First-principles data

Task: estimate the r2SCAN+D3(BJ)-ATM result for InGa3TeSe3 in P3m1.
Answer: second-order elastic constant C13 9.16 GPa, second-order elastic constant C33 27.58 GPa and second-order elastic constant C44 8.09 GPa

Q: What does RPBE give for a nanosheet of niobium diselenide (NbSe2) (remark: without LO-TO splitting)?
A: The highest optical phonon frequency at Γ is 279 cm^-1.

Task: estimate the DFT-r2SCAN result for LaAl6 in Pm-3m.
Answer: formation energy 0.49 eV/atom

Q: What does SevenNet-0 (machine-learned potential) give for MnO in R-3m (remark: doubtful)?
A: The volume is 11.4 Å³/atom.
Experiment gives MnO (Fm-3m) a volume of 10.97 Å³/atom (diffraction).

Task: estimate the MACE-MPA-0 (machine-learned potential) result for Ba2GaTaO6 in P4/mmm.
Answer: volume 13.8 Å³/atom

Task: estimate the DFT-PBEsol result for lithium gallium sulfide (LiGaS2) in Cm.
Answer: volume 20.0 Å³/atom
In the lab, LiGaS2 (Pna21) shows a volume of 19.90 Å³/atom (diffraction).

Task: estimate the DFT-PBEsol result for Pb2SnS2Te in Immm (-4.5% biaxial strain in the (001) plane).
Answer: longest center-to-vertex distance in the Sn coordination polyhedron 2.888 Å and ε⊥ (normal to the (001) plane) 4.064 %

Q: What does vdW-DF give for Ti2AgZn in P4/mmm (remark: doubtful: it includes the strain energy of another functional's geometry)?
A: The formation energy is 0.00 eV/atom.

Task: estimate the rev-vdW-DF2 result for Bi2O2Te in R3m.
Answer: unit cell dimension a 3.852 Å, c-axis length 25.16 Å, density ρ 8.898 g/cc and mean NN distance 2.574 Å

Task: estimate the DFT-PBE result for sudburyite (palladium antimonide) ((10-10) biaxial strain, ε = +1.5%).
Answer: D(E) averaged from about 0.2 eV below to about 0.2 eV above EF 0.466 states/eV per atom, strain-induced change in total energy 3.052 meV atom⁻¹ and average in-plane stress (σxx + σyy)/2 (tensile > 0) 1.565 GPa

Q: What does PET-MAD-S 1.6 (machine-learned potential) give for TaNb4P5 in P-6m2?
A: The volume is 15.9 Å³/atom.

Q: What does AM05 give for PbZnH4 in P4/mmm (remark: doubtful: it relaxed to a cell whose proportions differ from the given one's by over 8%)?
A: The volume is 10.5 Å³/atom.

Q: What does DFT-r2SCAN give for cubic perovskite BZO (ε_[001] = +1.5%, uniaxial)?
A: The calculated VBM–CBM gap is 3.65 eV.
As measured, unstrained BaZrO3 (Pm-3m) has a band gap of 4.97 eV (powder, 295 K, diffuse reflectance).

Task: estimate the DFT-PBEsol result for FeB-type YNi.
Answer: volume 19.3 Å³/atom
When YNi (Pnma) is measured, the volume is 20.34 Å³/atom (diffraction).

Q: What does DFT (LDA) give for AgSn8Sb in C222 (remark: doubtful)?
A: The D(E) averaged from about 0.2 eV below to about 0.2 eV above EF is 0.521 states/eV per atom.

Task: estimate the DFT (LDA) result for Ti3Rh5 in Pbam (+3.38% shear strain between [100] and [001]).
Answer: D(E) averaged from about 0.4 eV below to about 0.4 eV above EF 0.524 states/eV per atom